Simulation summary

## Cu2PdCl4 (P1), no spin
HSEsol results
volume: 20.7 Å³/atom

## potassium hexafluorohafnate (P3̄m1, no. 164)
DFT-HSE06 results
volume: 16.5 Å³/atom

## NaAuC₂N₂ (R3̄m, no. 166)
r2SCANh results
volume: 16.9 Å³/atom

## SZO (R3̄c, no. 167)
DFT-r2SCAN results
volume: 13.9 Å³/atom
observed: SrZrO3 (Pnma): volume = 13.79 Å³/atom (diffraction)

## sodium perchlorate (I4₁/a, no. 88)
DFT-HSE06 results
volume: 13.3 Å³/atom
observed: NaClO4 (Cmcm): volume = 13.58 Å³/atom (diffraction)

## Np₂CsO₇ (P4mm, no. 99)
DFT-r2SCAN results
volume: 18.5 Å³/atom

## KMnSe₂O₆ (P1̄, no. 2)
r2SCAN+U results
volume: 15.7 Å³/atom

## Ni₃Cr₂B₆ (Amm2, no. 38)
DFT-r2SCAN results
volume: 7.9 Å³/atom